[r2SCAN] trigonal GaRe2Zr3 [P-3m1]: formation energy per atom = -0.41 eV per atom
[r2SCAN+rVV10] orthorhombic La4O4Se3 [Amm2]: formation energy per atom = -3.16 eV per atom
[r2SCAN] orthorhombic Pd4Te [Fdd2]: formation energy per atom = -0.19 eV per atom
[HSE06] cristobalite-type phosphorus oxynitride [I212121]: formation energy per atom = -1.22 eV per atom [expt.: PON (alloy, I-42d): formation enthalpy -371.7 kJ/mol (298 K, high-temperature solution calorimetry in sodium molybdate melt)]
[PBEsol] TiV2C [Cmcm]: formation energy per atom = -0.43 eV per atom
[r2SCAN] orthorhombic HfY2O5 [Pnma]: formation energy per atom = -3.84 eV per atom
[HSE06] rock salt scandium nitride: formation energy per atom = -2.07 eV per atom [expt.: formation enthalpy -285 kJ/mol, or -1.48 eV/atom (298 K)]
[r2SCAN] Ca2NiSi [Pnma]: formation energy per atom = -0.42 eV per atom